Computed values

[PET-OMat-S (machine-learned potential)] zinc-blende CdTe (space group F-43m), +1% uniaxial strain along [001]: volume per atom = 36.5 Å^3/atom [experiment: unstrained CdTe (F-43m): volume 34.01 Å³/atom (diffraction)]
[PET-OMAD-S (machine-learned potential)] CaMg2Sb2 (space group P-3m1), at 8 GPa: volume per atom = 23.9 Å^3/atom [experiment: CaMg2Sb2 (P-3m1) at ambient pressure: volume 28.51 Å³/atom (diffraction)]
[r2SCAN] AlCu2GaSe4 (space group I-4): volume per atom = 21.7 Å^3/atom
[SevenNet-0 (machine-learned potential)] Ni2Ti (space group Cmcm), +1% uniaxial strain along [010]: volume per atom = 12.3 Å^3/atom
[MACE-MPA-0 (machine-learned potential)] corundum-type Ti2O3 (space group R-3c): volume per atom = 10.6 Å^3/atom [experiment: volume 10.44 Å³/atom (diffraction)]
[PET-OMat-S (machine-learned potential)] CuIr3Rh (space group Cm): volume per atom = 13.9 Å^3/atom
[PET-MAD-S 1.6 (machine-learned potential)] Ti3IrPdIn3 (space group P-6): volume per atom = 17.9 Å^3/atom
[SevenNet-l3i5+D3(BJ) (machine-learned potential)] AgAlS4Zn2 (space group I-42m): volume per atom = 20.2 Å^3/atom
[SevenNet-l3i5 (machine-learned potential)] PtCoO2 (space group R-3m), at 15 GPa: volume per atom = 10.3 Å^3/atom
[PBEsol] MoCo3 (space group Pm-3m): volume per atom = 11.1 Å^3/atom [experiment: MoCo3 (P63/mmc): volume 11.69 Å³/atom (diffraction)]
[r2SCAN] AsBi3Pb2Zn2 (space group C2): volume per atom = 33.4 Å^3/atom
[PET-OMat-S (machine-learned potential)] CuGa5Hf (space group P4/mmm): volume per atom = 17.1 Å^3/atom
[r2SCAN-L] GePtZr (space group F-43m), -1.5% biaxial strain in the (001) plane: volume per atom = 19.6 Å^3/atom [experiment: unstrained GePtZr (Pnma): volume 16.91 Å³/atom (295 K, diffraction)]
[optB88-vdW] HgSb2 (space group I4122): volume per atom = 33.0 Å^3/atom
[rVV10] HfSSe (space group P3m1), +2% biaxial strain in the (0001) plane: volume per atom = 24.9 Å^3/atom
[PBEsol] FeMn2Ti3 (space group P4/mmm): volume per atom = 12.6 Å^3/atom
[PET-MAD-S 1.6 (machine-learned potential)] silver aluminum sulfide (space group R-3m): volume per atom = 19.7 Å^3/atom [experiment: AgAlS2 (P3m1): volume 18.14 Å³/atom (diffraction)]
[PET-MAD-S 1.6 (machine-learned potential)] Ag2Bi2LaSr (space group P-3m1): volume per atom = 29.5 Å^3/atom
[r2SCAN] Ca4MgTe5 (space group R-3m): volume per atom = 31.2 Å^3/atom
[HSE06] AlN6Sc5 (space group Pmmm): volume per atom = 10.8 Å^3/atom
[r2SCAN+D3(BJ)] Ta2SiC (space group R-3m): volume per atom = 13.8 Å^3/atom
[AM05] Cd3Se4Zn (space group R3m): volume per atom = 27.1 Å^3/atom
[r2SCAN] Pd2PtZr (space group P4/mmm): volume per atom = 16.1 Å^3/atom
[HSEsol] Cs2F6NaZn (space group Fm-3m): volume per atom = 16.1 Å^3/atom